We ran r2SCAN meta-GGA on chalcopyrite SnCdP2 ([001]–[100] shear strain: +4.5%) and found that its min. optical phonon freq. at Γ (imag. as negative) is 59.46 cm^-1.
Experiment gives unstrained TiS (P63/mmc) a volume of 15.18 Å³/atom (diffraction). When NiAs-type TiS (under biaxial strain of -0.8% in the (10-10) plane) is calculated with DFT (PBEsol), the cell volume per atom is 14.1 Å³/atom.
When Al2GaScN4 [Cmmm] is calculated with r2SCAN meta-GGA, the formation energy is -1.21 eV atom⁻¹.
We ran HSE06 hybrid DFT on CaPdO3 [P6322] and found that its computed bandgap is 3.52 eV.
Experimentally, unstrained Ti (P63/mmc) has a volume of 17.64 Å³/atom (diffraction). When Ti [P6/mmm] (-1.5% uniaxial strain parallel to [0001]) is calculated with SCAN, the cell volume per atom is 16.7 Å³/atom.
When hexagonal SnTi3 is calculated with HSE12s, the cell volume per atom is 17.6 Å³/atom.
We ran HISS on HfPd2Ag [I4/mmm] and found that its cell volume per atom is 16.5 Å³/atom.
We ran PET-OMAD-S (machine-learned potential) on AlMoSb [I4mm] and found that its compression modulus is 149 GPa.